{"compound": "In2GaAl4N7", "space_group": "Imm2", "method": "DFT (PBE)", "volume [Å³ per atom]": 12.2}
{"compound": "Nb5N6", "space_group": "P63/mcm", "method": "DFT (PBE)", "volume [Å³ per atom]": 11.1, "experimental value": "volume 11.02 Å³/atom (diffraction)"}